r2SCAN meta-GGA predicts that Ta6FeNi2 (space group I4/mcm) has a K_0 of 232 GPa. PBEsol+DMFT at 600 K, paramagnetic gives trigonal MnVSe₂ (space group #164) (double counting: following, kelvin: 600) a calculated energy gap of the paramagnetic state from dynamical mean-field theory of 1.4 eV, a maximum persistent local magnetic moment along one axis in the paramagnetic state (DMFT) of 4.8 Bohr magnetons and a largest equal-time local moment ⟨m_z²⟩^(1/2) from dynamical mean-field theory (DMFT) of 4.78 Bohr magnetons. r2SCAN meta-GGA gives trigonal CsRu(PO₄)₂ (space group #165) a largest site-resolved magnetic moment of 1.49 Bohr magnetons, a saturation magnetization of 0.00 T and an energy advantage of parallel spin alignment over the best alternative arrangement of -33 meV per magnetic atom. r2SCAN+U+rVV10 gives rhombohedral Ca₄FeO₅ (space group #166) an E_hull (compound itself excluded from the hull) of 22 meV atom⁻¹. r2SCAN meta-GGA gives orthorhombic KCuF₄ (space group #63) a mass per unit volume of 3.44 g/cm3, an E_hull (compound itself excluded from the hull) of -17 meV atom⁻¹ and a cohesive energy E_c of 3.58 eV/atom. Measurements on RbBiF6 (R-3) find a volume of 16.93 Å³/atom (diffraction). GGA-PBE predicts that rhombohedral RbBiF₆ (space group #166) has an average volume per atom of 19.6 Å³ per atom. r2SCANh predicts that Ra2LaNbO6 (space group C2/m) has a calculated VBM–CBM gap of 4.34 eV. DD-r2SCANH gives K3B6O10Cl (space group R3m) a calculated VBM–CBM gap of 9.24 eV. r2SCAN meta-GGA gives trigonal Tl₄PbO₃ (space group #156) a mass per unit volume of 9.69 g/cm3 and an E_hull (compound itself excluded from the hull) of 80 meV atom⁻¹. HSE06 hybrid DFT gives Li2MgGe (space group Fm-3m) a net magnetic moment μ of 0.00 μB/atom. r2SCAN+rVV10 predicts that monoclinic LiSbS₂ (space group #9) has a mass per unit volume of 3.79 g/cm3, an E_hull (compound itself excluded from the hull) of 29 meV atom⁻¹ and a cohesive energy E_c of 3.41 eV/atom. r2SCAN meta-GGA gives orthorhombic Cs₂LiLaBi₂ (space group #72) a mass per unit volume of 5.12 g/cm3, an E_hull (compound itself excluded from the hull) of 45 meV atom⁻¹ and a cohesive energy E_c of 2.68 eV/atom. r2SCAN+U gives MnSO3F2 (space group Cc) a mass per unit volume of 2.88 g/cm3 and an E_hull (compound itself excluded from the hull) of 9 meV atom⁻¹. r2SCAN meta-GGA predicts that orthorhombic Rb₂CuFeS₄ (space group #70) has a formation enthalpy of -0.82 eV/atom. r2SCAN meta-GGA gives cubic BaF₂ (gap: HSE06, wavelength: 220, thickness: 500) a calculated Kane energy parameter of the lowest vertical band-to-band transition of 6.23 eV. r2SCAN meta-GGA predicts that orthorhombic La₃PtSi₆ (space group #63) has a mass per unit volume of 6.19 g/cm3, an E_hull (compound itself excluded from the hull) of -9 meV atom⁻¹, a cohesive energy E_c of 5.42 eV/atom and a DOS at E_F of 0.30 per eV per atom. PBE0 gives cubic SrTiF₆ (space group #225) a calculated VBM–CBM gap of 8.02 eV. r2SCAN+U+rVV10 gives triclinic Ni(OH)₃ (space group #1) a mass per unit volume of 3.90 g/cm3 and an E_hull (compound itself excluded from the hull) of 35 meV atom⁻¹. GGA-PBE gives rhombohedral LuSF (space group #166) a K_0 of 81 GPa. RPBE against the same mixture gives orthorhombic CsAl₂F₇ (space group #63) (compare: mixture) an energy above the competing-phase mixture (RPBE) of 2 meV atom⁻¹. HSE06 hybrid DFT gives tetragonal Cs₄Pb₄Sn₅ (space group #107) a calculated direct band gap of 1.58 eV. r2SCANh predicts that monoclinic LuTaO₄ (space group #4) has a calculated VBM–CBM gap of 5.00 eV. HSE06 hybrid DFT gives tetragonal CsTlF₄ (space group #140) a calculated VBM–CBM gap of 4.09 eV. r2SCAN meta-GGA gives cubic LuPaPt₂ (space group #225) a mass per unit volume of 15.76 g/cm3, a cohesive energy E_c of 6.51 eV/atom and a DOS at E_F of 1.391 per eV per atom. r2SCAN meta-GGA predicts that Rb2ZnMn2S4 (space group P42/nnm) has a maximum altermagnetic splitting ΔE_max of 0.38 eV, a mean altermagnetic band splitting of 0.072 eV and an altermagnetic (AM) stabilisation energy ΔE = min(E_non-AM) − min(E_AM) of 0.4 meV per magnetic atom. Measurements on SrVO3 (Pm-3m) find a shear modulus of 90 GPa and a Young's modulus of 224 GPa. r2SCAN meta-GGA predicts that cubic SrVO3 (space group Pm-3m) has a rigidity modulus of 114 GPa and a modulus of elasticity of 287 GPa. G0W0 from r2SCAN (with r2SCAN's spin-orbit coupling added) predicts that antifluorite K₂PdCl₆ has a calculated min. direct gap (G0W0, incl. SOC) of 3.30 eV and a calculated energy difference between the lowest direct and fundamental quasiparticle gaps (G₀W₀ including spin–orbit coupling) of 0.04 eV. r2SCAN meta-GGA gives Sr3La2Sn3 (space group P63/mcm) an average volume per atom of 37.3 Å³ per atom. r2SCAN+U gives monoclinic CdFeF₄ (space group #13) an average volume per atom of 12.5 Å³ per atom. r2SCAN meta-GGA gives monoclinic Cs₄NiPtAs₄ (space group #12) a formation enthalpy of -0.60 eV/atom. GGA-PBE predicts that MgSc₂S₄ thiospinel (without spin polarization) has a rigidity modulus of 26 GPa and a modulus of elasticity of 70 GPa. a fit to the RPA's screening (on r2SCAN's bands) predicts that hexagonal Rb₂Se (space group #189) has a range-separation parameter μ of 1.13 Å⁻¹.